Simulation summary

According to TASK, BaSnSSe (space group Pmm2, #25) has a calculated energy gap of 1.0 eV.

According to LDA, MgSnGe₂O₆ (space group R3, #146) (remark: doubtful: it relaxed to a cell whose proportions differ from the given one's by over 8%) has a calculated energy gap of 2.1 eV.

According to PBE0-1/3, Ag2CdSiS4 (space group Pmn21) has a calculated energy gap of 3.6 eV. As measured, it has a band gap of 2.56 eV (powder, diffuse reflectance).

At the vdW-DF3-opt1 level, chalcopyrite ZnSnAs₂ shows a calculated energy gap of 0.0 eV. When ZnSnAs2 (I-42d) is measured, the band gap is 0.7 eV.

According to r²SCAN0, BeTe (space group F-43m, #216) ([110], [001] shear strain component = +1.12%) has a calculated energy gap of 3.5 eV. As measured, unstrained BeTe (F-43m) has a band gap of 2.8 eV.

At the r2SCAN level, VTaP₂ (space group P-3m1, #164) (using the VWP₂ cell parameters) shows a calculated energy gap of 0.0 eV.

At the PBEsol+D3(BJ) level, MgGa₂GeN₄ (space group I-42m, #121) shows a calculated energy gap of 2.2 eV.

At the HSE06 level, Ag3Au3O4 (space group R-3m) shows a calculated energy gap of 0.0 eV.